Computed values

Compound & Space group & Case & measured & Functional & Remark & Cell volume per atom [Å³/atom] \\
\hline
Ag₅FI₄ & I4/mmm, #139 & - & - & WC & - & 25.8 \\
cobalt metastannate (CoSnO₃) & R-3, #148 & [0001] axis strained uniaxially by -2% & - & r2SCAN & - & 11.3 \\
KAc₂OsSe₆ & Fm-3m, #225 & - & - & SevenNet-0 (machine-learned potential) & - & 28.5 \\
GaPbIO₆ & P312, #149 & - & - & r2SCAN & - & 13.9 \\
Li₅NI₂ & Immm, #71 & - & - & r2SCAN & - & 20.2 \\
Ta2Ni5Pd5 & Pmmm & - & - & PBEsol & - & 13.2 \\
A15 V₃Ir & - & (110) biaxial strain, ε = +2.4% & unstrained V3Ir (Pm-3n): volume = 13.70 Å³/atom (diffraction) & PBEsol & - & 13.7 \\
Al₄SbSe₃ & I4/mmm, #139 & - & - & r2SCAN+SOC & - & 20.9 \\
CdZn4S2Se3 & R3m & -1.2% biaxial strain in the (0001) plane & - & HSE06 & - & 22.6 \\
MgCd4Se2Te3 & R3m & - & - & MACE-MPA-0 (machine-learned potential) & - & 33.7 \\
Sc₃Mn₂Ag & P4/mmm, #123 & - & - & HSE06 & doubtful: it relaxed to a cell whose proportions differ from the given one's by over 8% & 20.6 \\
MgAl₂SnO₆ & P-3m1, #164 & - & - & HSE06+D3 & - & 11.2 \\
indium gallium zinc oxide (InGaZnO₄) & R3m, #160 & - & - & PET-OMat-S (machine-learned potential) & - & 12.2 \\
PbZn₄S₅ & I-4m2, #119 & - & - & PET-OMat-S (machine-learned potential) & - & 22.8 \\
TiTaMoCo & F-43m & - & - & rSCAN & - & 14.8 \\
MgRh₆Pt & C2/m, #12 & pressurized to 7.5 GPa & - & MACE-MPA-0 (machine-learned potential) & - & 14.0 \\